{"compound": "nickel(II) telluride (NiTe)", "space_group": "R3m", "method": "DFT-r2SCAN", "volume per atom [A^3/atom]": 19.1, "measured": "NiTe (P63/mmc): volume 18.45 Å³/atom (diffraction)"}
{"compound": "Fe2IrSi", "space_group": "R-3m", "method": "DFT-r2SCAN", "volume per atom [A^3/atom]": 12.2}
{"compound": "PdAsSe", "space_group": "P213", "method": "DFT-r2SCAN", "volume per atom [A^3/atom]": 19.3, "measured": "volume 18.87 Å³/atom (diffraction)"}
{"compound": "ytterbium(II) chloride (YbCl2)", "space_group": "P63mc", "method": "r2SCAN+rVV10", "volume per atom [A^3/atom]": 26.8, "measured": "YbCl2 (Pbca): volume 25.61 Å³/atom (diffraction)"}
{"compound": "Hf2OSe3", "space_group": "P-3m1", "method": "r2SCAN+rVV10", "volume per atom [A^3/atom]": 21.5}
{"compound": "CsMgAs", "space_group": "P63/mmc", "method": "HSEsol", "volume per atom [A^3/atom]": 33.6}
{"compound": "La2I3", "space_group": "R-3m", "method": "DFT-PBE", "volume per atom [A^3/atom]": 40.9}
{"compound": "U4BC3", "space_group": "C2/m", "method": "DFT-r2SCAN", "volume per atom [A^3/atom]": 15.5}
{"compound": "Co4O5", "space_group": "C2/m", "method": "r2SCAN+U", "volume per atom [A^3/atom]": 10.4}
{"compound": "Ti7Pt2B10", "space_group": "Cmmm", "method": "DFT-PBE", "volume per atom [A^3/atom]": 10.1}
{"compound": "PtI3Cl", "space_group": "I-4", "method": "r2SCAN+rVV10", "volume per atom [A^3/atom]": 32.5}
{"compound": "Fe3TiO5", "space_group": "P1", "method": "r2SCAN+U", "volume per atom [A^3/atom]": 10.7}